zinc germanium nitride (ZnGeN₂) (#160), (11-20)-oriented surface, 6.4 Å thick layer
functional: r2SCANh
calculated minimum vertical band gap: 1.582 eV
lab value: bulk ZnGeN2 (beta-NaFeO2-type orthorhombic, Pna21): band gap 3.4 eV (powder, UV-vis diffuse reflectance)

Al₂GaInN₄(100) surface (#82), 4.6 Å thick layer
functional: PBE
E_vac − E_CBM: 4.09 eV

LaY3Sc4O12 (Pm)
functional: PBEsol
atomic volume: 12.4 Å3/atom

O₄SiSn (#65)
functional: r²SCAN
remark: doubtful: it includes the strain energy of another functional's geometry
formation energy: -2.29 eV atom⁻¹

niobium diselenide (NbSe₂) (#194), free-standing 2D crystal, 2 layers thick
functional: LDA
E_vac − E_F: 5.81 eV
lab value: NbSe2 (P63/mmc): work function 5.9 eV

As₂GeK₂ (#72)
functional: r2SCANh
calculated largest spacing between adjacent energy levels near the Fermi level: 1.673 eV
calculated energy gap between occupied and unoccupied states: 1.673 eV

anti-CdI2-type dititanium oxide(10-10) surface, 7.7 Å thick layer
functional: MACE-MPA-0 (machine-learned potential)
surface energy σ: 2.07 J/m2

HfO₆PbSrTi (#82)
functional: PBEsol
remark: doubtful
direction-averaged hole mass m_h (harmonic mean): 1.114 m_0

PdNiSi2 (Pmn21), (100) surface, 5.1 Å film
functional: PBEsol
surface energy σ: 1.72 J/m2

Zr2InC MAX phase (P63/mmc), Al substituting for In, 25% Al
functional: PBEsol
unit cell dimension a: 3.321 Å
unit-cell edge length c: 14.82 Å
average bond length at the dopant site (12 nearest neighbors): 3.180 Å
ΔV/V (per-atom volumes): -1.313 %

N₃Ru₂W (#156)
functional: PBEsol
unit cell dimension a: 2.812 Å
unit-cell edge length c: 19.20 Å

As₃GaTi₂(11-20) surface (#187), 3.6 Å thick layer
functional: PBE
E_vac − E_F: 4.94 eV

Hg (Im-3m), (001) surface, 5.7 Å film
functional: PBE
ionization potential: 5.48 eV

LiNaS₂ (#156)
functional: PBE+D3(BJ)
remark: doubtful: it includes the strain energy of another functional's geometry
formation energy: -0.98 eV atom⁻¹

tetragonal PTO, indium substituting for lead, 16.7% In-doped
functional: PBEsol
total magnetization of the cell: 0.999 μB
largest local spin magnetic moment μ_spin: 0.394 μB

CSiSn(11-20) surface (#156), 3.6 Å thick layer
functional: PBEsol
calculated band gap E_g: 1.08 eV

Mg (Fm-3m), Cu substituting for Mg, 1 in 27
functional: PBEsol
remark: doubtful: the k-mesh, or the interpolation on it, may be too coarse
near-Fermi-level density of states (DOS, window half-width ≈ 0.4 eV): 0.468 states/eV per atom

HZO (HfZrO₄) (#7), (010)-oriented surface, 10.5 Å thick layer
functional: rev-vdW-DF2
ionization potential: 7.35 eV

Pd₂Rh, slab cut parallel to the (0001) plane, slab thickness ca. 14 Å, Miller indices {111} in the underlying cubic lattice, Ni substitution at the outermost Pd positions
functional: PBE
net magnetization: 0.65 μB per atom

Zn5Se4Te (R3m), (11-20) surface, 8.0 Å film
functional: PET-OMat-S (machine-learned potential)
surface energy σ: 0.25 J/m2

clausthalite (lead selenide), (001)-oriented surface, 12.2 Å thick layer
functional: PBEsol
E_vac − E_CBM: 3.62 eV
lab value: PbSe (Fm-3m): electron affinity 4.2 eV

orthorhombic lanthanum tantalate(010) surface, 14.7 Å thick layer
functional: PBEsol
ionization potential: 6.31 eV

dinickel germanide (Ni₂Ge) (#62), (001)-oriented surface, 3.6 Å thick layer
functional: PBE
average nearest-neighbor distance: 2.389 Å
film thickness t from the outermost nuclear positions: 2.338 Å
shortest interatomic distance: 2.298 Å

Ge₂Ni₂Sr(100) surface (#139), 4.2 Å thick layer
functional: PBEsol
E_vac − E_F: 3.72 eV

3R-molybdenum disulphide (#160), free-standing 2D crystal, 5 layers thick
functional: LDA
remark: doubtful
ionization potential: 5.20 eV
lab value: MoS2 (2H monolayer, P63/mmc): ionisation energy 6.02 eV (monolayer, UPS)

Mo₂ReS₈V (#25)
functional: LDA
near-Fermi-level density of states (DOS, window half-width ≈ 0.4 eV): 0.404 states/eV per atom

AlGaO₆Sc₂ (#8)
functional: PBEsol
mean separation ⟨d⟩ between aluminum and its 4 closest neighbors: 1.800 Å
mean separation ⟨d⟩ between gallium and its 4 closest neighbors: 1.845 Å

hcp Ni (P63/mmc), (0001) surface, 10.0 Å film
functional: PBEsol
E_vac − E_F: 5.23 eV
lab value: Ni (phase not stated): work function 5.22 eV (one particular crystal face)

Bi₅Si₃ (#221)
functional: RPBE
remark: doubtful: it includes the strain energy of another functional's geometry
formation energy: 0.46 eV atom⁻¹

HfSSe (#156), free-standing 2D crystal, 2 layers thick
functional: PBE+D3(BJ)
electron effective mass m*: 0.38 m_0

C₃NbTa₂(10-11) surface (#189), 7.5 Å thick layer
functional: PBEsol
E_vac − E_F: 4.87 eV

BiSb3S3Te3 (Cm)
functional: PBE+D3(BJ)
unit cell dimension a: 14.80 Å
b-axis length: 4.049 Å
unit-cell edge length c: 9.201 Å
calculated density: 6.361 g/cm3
average nearest-neighbor distance: 2.698 Å
lattice angle β of the conventional cell: 94.27 °